{"compound": "monoclinic tantalum(IV) telluride", "space_group": "C2/m", "system": "under biaxial strain of -1.5% in the (001) plane", "method": "r2SCAN+D3(BJ)", "lattice constant a [Å]": 14.58, "lattice constant b [Å]": 3.607, "lattice constant c [Å]": 9.493, "density [g/cm³]": 9.320, "mean distance to the nearest neighbour [Å]": 2.729, "shortest distance from Ta to its first shell of neighbours [Å]": 2.661, "experimental value": "TaTe2 (C2/m): a = 14.76, b = 3.63, c = 9.32 Å (X-ray diffraction at room temperature, on the paper's own axes); unstrained TaTe2 (C2/m): density 9.4 g/cm³"}